DFT results

With mBEEF, we obtain for MgSc2ZrN4 in I-42m a hole effective mass (harmonic mean over directions) of 1.950 m_0.
Calculations on Ba4CuAu3 in P-6m2, no. 187 with r2SCAN yield a crystal density of 6.220 g/cm³, a mean nearest-neighbour distance of 3.076 Å, an a of 4.762 Å, a lattice constant c of 16.36 Å, a mean nearest-neighbour (NN) distance of copper for a coordination number of 3 of 2.749 Å and a mean nearest-neighbour (NN) distance of gold for a coordination number of 3 of 2.749 Å.
With HSE06, we obtain for RuAl in Pm, no. 6 a cell volume per atom of 13.5 A^3/atom. Experimentally, RuAl (Pm-3m) has a volume of 13.39 Å³/atom (diffraction).
With HLE17, we obtain for MgCuP in P4/nmm, no. 129 an average electron effective mass of 0.42 m_0.
Calculations on Cu3N in Pm-3m (+1.5% uniaxial strain along [111]) with AM05 yield an energy difference ΔE with respect to the unstrained lattice of 0.506 meV atom⁻¹ and a uniaxial tensile stress (negative in compression) of 0.831 GPa.
With HSE06, we obtain for Al2S3 in I41md (on the lattice of Ga2S3) a calculated lowest direct bandgap of 4.298 eV. In experiments on unstrained Al2S3 (α, P61), the band gap is 4.1 eV (300 K).
With PBEsol, we obtain for CaIn2GaAl in I-4m2, no. 119 a calculated band gap of 0.00 eV.
With LDA, we obtain for Cs8AsPI2 in C2/m, no. 12 (remark: doubtful: it includes the strain energy of another functional's geometry) a formation energy referenced to the R-3m phases of Cs4AsI and Cs4PI of 0.137 meV atom⁻¹.